Computed values

1. CaCd2Sb2 (C2/m): GGA-PBEsol bulk modulus 45 GPa
2. RbKZn2F6 (Fm-3m): GGA-PBEsol shear modulus (Hill average) 37.35 GPa, Young's modulus (Hill average) 96.99 GPa, highest zone-centre vibration of the computed cell 504.3 cm⁻¹, energy of mixing from KZnF3 and RbZnF3 in the Pm-3m structure 1.213 meV/atom, Poisson's ratio (Hill average) 0.298, longitudinal speed of sound in a polycrystal 5.362 km/s
3. CaAg2AlS4 (I-42m, #121): MS2 (remark: doubtful: the average over energy may be far from the value at the Fermi level itself, and can even change the other way) density of states within about 0.2 eV of the Fermi level 0.315 states/eV per atom
4. Ba2AgAuSb2 (Pc, #7), +1% [100] uniaxial strain, lateral dimensions fixed: SevenNet-0 (machine-learned potential) lowest optical phonon at the zone centre (negative if imaginary) 28.19 cm⁻¹
5. Mg3HfZr2Ir3Al3 (Imm2, #44): r2SCAN+D3(BJ)-ATM volume 16.3 Å³/atom
6. LiRhS2 (P-3m1, #164): DD-r2SCANH+SOC calculated band gap 1.67 eV
7. W3MoS5Se3 (P3m1): r2SCAN+D3(BJ) volume 18.9 Å³/atom
8. Ta2W2Mo (I4mm, #107), +3% [100] uniaxial strain, lateral dimensions fixed: GGA-PBEsol (remark: without LO-TO splitting) top optical phonon 237 cm-1
9. Ti2RuZn (P4/mmm, #123): SCAN density of states within about 0.2 eV of the Fermi level 0.383 states/eV per atom, mean Fermi velocity 3.221 10⁵ m/s
10. Ti2BP (P6_3/mmc, #194): LDA volume 12.8 Å³/atom
11. Sn3TeSe8 (R-3m), +0.75% shear strain between [11-20] and [0001]: HISS calculated smallest direct gap 1.403 eV
12. ScRuSi (P-62m, #189): MS1 calculated band gap 0.00 eV; vs measured: ScRuSi (Pnma): band gap = 0 eV (a metal, no gap)
13. TiTaWMo (Pm): HSE12s calculated band gap 0.00 eV
14. L12 TiPd3 (Pm-3m, #221), ε_biax = -1.5% in the (111) plane: HSE06 lowest optical phonon at the zone centre (negative if imaginary) 125.2 cm⁻¹
15. TiTeSe2S2 (P-1, #2), ε_biax = +1.2% in the (100) plane: rVV10 volume 24.7 Å³/atom
16. TaNiGe (Pnma, #62): r²SCAN density 12.36 g/cm³, mean distance to the nearest neighbour 2.443 Å, lattice constant a 6.263 Å, lattice constant b 3.748 Å, lattice constant c 7.152 Å, mean distance from the Ta site to its 11 nearest neighbours 2.786 Å
17. In3AlP3Sb (R3m), +1.12% shear strain between [0001] and [11-20]: GGA-PBEsol energy relative to the unstrained cell 0.251 meV/atom, shear stress 0.277 GPa
18. MgLu2Zn (Fm-3m): GGA-PBEsol elastic constant C44 51.51 GPa, Drude plasma energy (mean over directions) 3.462 eV, resistivity times mean free path, ρλ (mean over directions) 14.84 10⁻¹⁶ Ω m², Poisson's ratio (Hill average) 0.270, longitudinal speed of sound in a polycrystal 3.485 km/s, transverse speed of sound in a polycrystal 1.957 km/s
19. ZrNiSi4 (R-3m): r2SCAN+rVV10 (remark: doubtful: the average over energy may be far from the value at the Fermi level itself, and can even change the other way) density of states within about 0.2 eV of the Fermi level 0.258 states/eV per atom
20. YHfInGa (F-43m, #216): r²SCAN energy of formation -0.31 eV/atom
21. MgLi2SnTe4 (I-4), at 2 GPa: WC volume 30.6 Å³/atom
22. rhombohedral BaBiO3 (R-3, #148), ε_biax = +0.75% in the (11-20) plane: GGA-PBEsol (remark: doubtful: the cells may differ in a second way, such as a distortion that only some of them made, so their differences needn't come from the stated change) energy relative to the unstrained cell -1.398 meV/atom
23. V2WMo (Fm-3m): GGA-PBEsol lowest optical phonon at the zone centre (negative if imaginary) 195.4 cm⁻¹
24. In2AlP2As (Cm, #8): HSE06 mean electron mass 0.11 m_e
25. CsMg4As3 (P4/mmm, #123): PBEsol+D3(BJ) (remark: doubtful) mean electronic relative permittivity 7.919, long-wavelength refractive index (mean over directions) 2.814
26. CaTaNO2 (P4mm, #99): LDA mean electron mass 0.50 m_e
27. MgTe (F-43m): HSE06 (remark: doubtful: it includes the strain energy of another functional's geometry) energy of formation -1.03 eV/atom; vs measured: MgTe (phase not stated): formation enthalpy = -50 kcal/mol (298 K)
28. ScTiCo4 (F-43m, #216): r2SCAN+rVV10 energy of formation -0.14 eV/atom
29. LaRh2Zn4 (I4/mmm, #139): MACE-MPA-0 (machine-learned potential) lowest optical phonon at the zone centre (negative if imaginary) 79.30 cm⁻¹
30. GeSe2 (P63mc), on the lattice of SnSe2: optB88-vdW (remark: without LO-TO splitting) top optical phonon 235 cm-1
31. MgCd2Zn2S5 (Imm2), -1% biaxial strain in the (001) plane: r²SCAN volume 22.2 Å³/atom
32. Na3BiSe4 (Cmmm, #65): GGA-PBEsol density 4.925 g/cm³, mean distance to the nearest neighbour 2.914 Å, lattice constant a 9.518 Å, lattice constant b 11.84 Å, lattice constant c 3.554 Å, mean distance from the Na site to its first shell of neighbours 3.008 Å